Crystal  Space group  System  Functional  Result  lab value
Al₂SnS₄  I422  -  r²SCAN  ΔEf -1.0 eV per atom  -
SrPtP₂  P2/m  -  PET-OMAD, quasi-harmonic to first order (on a structure that the potential relaxed and DFT didn't)  direction-averaged linear CTE at 300 K (MLIP) 11.3 ppm/°C; mean linear thermal expansion coefficient from 300 to 1000 K predicted by a machine-learning potential 11.9 ppm/°C; thermodynamic Grüneisen parameter at 300 K computed with a machine-learned interatomic potential 1.24  -
AgCuI₂  I4̄2d  -  r2SCAN+rVV10  ΔEf -0.2 eV per atom  -
LaIrZnH₂  P6₃/mmc  element: H  PET-MAD, harmonic (on a structure that the potential relaxed and DFT didn't)  MLIP-predicted lowest ω_opt(Γ) (< 0 if imaginary) 57 cm⁻¹; highest zone-centre mode wavenumber from an ML force field neglecting LO/TO splitting 1912 cm⁻¹; lowest cell-doubling zone-boundary phonon frequency (MLIP, imaginary modes shown as negative) 30 cm⁻¹; imaginary soft-mode frequency from an ML potential (most negative value, 0 if none) 0 cm⁻¹; maximum phonon frequency (machine-learning potential) 1912 cm⁻¹; ⟨ωph⟩ (ML potential) 483 cm⁻¹  -
CsCl-type NH₄Cl  P4̄3m  -  r2SCAN+rVV10  D_calc 1.62 g/cm³; energy above the convex hull of competing phases -92 meV/atom; cohesive energy (E_coh) 3.28 eV per atom  NH4Cl (sal-ammoniac, Pm-3m): density = 1.519 g/cm³; NH4Cl (solid, Pm-3m): cohesive energy = 1780 kJ/mol (standard enthalpy of atomization)
Zn₃SbBr₃  Pmm2  -  r2SCAN+rVV10  net magnetic moment μ 0.0 μB/atom  -
Na₂PdCl₄  P4/mmm  -  r²SCAN  high-frequency dielectric constant 3.02  -
zircon-type ScAsO4  I41/amd  -  r²SCAN  ΔEf -2.5 eV per atom  -
PH4Br  P4/nmm  -  r2SCAN+rVV10  D_calc 2.50 g/cm³; energy above the convex hull of competing phases -129 meV/atom; cohesive energy (E_coh) 2.62 eV per atom  density = 2.37 g/cm³ (tetragonal, powder, X-ray density)
BaPtP  P213  -  r2SCAN+rVV10  spectral width of the hyperbolic region 0.00 eV; chroma 3; L* 70; redness (a*) -3; colour coordinate b* 0.00; minimum ħω_p over polarizations 1.73 eV  -
Cs₄Rb₂(O₂)₃  Immm  -  r²SCAN  volume per atom 25 A^3/atom  -
CsCaLuF₆  F4̄3m  -  r2SCAN+rVV10  ΔEf -4.0 eV per atom  -
SrBe2  P6/mmm  -  PBE  volume per atom 21 A^3/atom  -
NaScTe₂  R3̄m  temperature: 600, bands: hse06, carriers: electrons, doping: 19  strained cells' stresses (r2SCAN+rVV10)  longitudinal elastic stiffness given to AMSET 69 GPa  -
vacancy-ordered double perovskite Cs₂SnCl₆  -  -  r2SCAN+rVV10 with independent particles and HSE06's gap, where absorption reaches 1 per μm  threshold energy hν for an absorption coefficient of 1 per micron 4.30 eV  -
scheelite-type PbWO₄  I4₁/a  -  GLLB-SC  computed bandgap Eg from the GLLB-SC potential 4.84 eV  band gap = 3.9 eV (scheelite)
ThZnP₂  P3m1  -  HSE06  computed bandgap energy 1.6 eV  -
LiNbF₆  R3̄  -  r²SCAN  volume per atom 13 A^3/atom  -
LiBaP  P6₃/mmc  -  r2SCAN+rVV10  ΔEf -1.1 eV per atom  -
WS4  C2  -  HSE06  computed Eg (direct) 1.88 eV  -
BeBrCl  C2/m  -  HSE06  computed bandgap energy 7.0 eV  -
Cs₂S₂O₈  C2/m  -  r2SCAN+rVV10  net magnetic moment μ 0.0 μB/atom  -
CaCN₂  R3̄m  window: 120 400  PBEsol  dominant Raman peak position (120–400 cm⁻¹ window) 248 cm⁻¹; Raman scattering efficiency of the strongest peak in the 120–400 cm⁻¹ range 579.7 10⁻⁹ per cm and steradian; total Raman dS/dΩ (non-LO modes, 120–400 cm⁻¹) 579.7 10⁻⁹ per cm and steradian; integrated intensity of the dominant Raman line in the 120 to 400 cm⁻¹ window normalised to the sum over all lines above 50 cm⁻¹ (LO lines excluded) 77 %; maximum phonon frequency ω_max at the Gamma point (no NAC) 2050 cm⁻¹  highest zone-centre phonon = 2031 cm⁻¹ (powder, IR absorption)
LiLuCl₄  I4₁/a  -  r2SCAN+D4  computed bandgap energy 5.3 eV  -
K₂TaNbO₆  R3m  -  r2SCAN+rVV10  D_calc 5.85 g/cm³; energy above the convex hull of competing phases 3 meV/atom; cohesive energy (E_coh) 6.31 eV per atom  -
Li₂MgF₄  C2/m  -  HSE06  computed Eg (direct) 9.41 eV  -
Bi₂SnTe₄  R3̄m  -  HSE06  computed bandgap energy 0.8 eV  -
RbHgGeF₇  Cmcm  -  r²SCAN  D_calc 4.79 g/cm³; energy above the convex hull of competing phases 100 meV/atom; cohesive energy (E_coh) 3.53 eV per atom  -
Ti₂NbN₃  P3̄m1  -  r²SCAN  ΔEf -1.7 eV per atom  -
YSeF  P6₃/mmc  -  r²SCAN  net magnetic moment μ 0.0 μB/atom  -
cubic Laves phase LaAl₂  Fd3̄m  -  PBEsol  electron-phonon-coupling-weighted log-average phonon energy 14.9 meV; London penetration depth λL in the clean limit 67 nm; superconducting coherence length in the clean limit 121 nm; superconducting gap variation over the Fermi surface 25 %; λ × mean-squared phonon energy 225 meV²  -
Cs₂Hg₃Se₄  Ibam  -  r2SCAN+rVV10, averaged at 300 K  avg. mh* 2.77 m0  -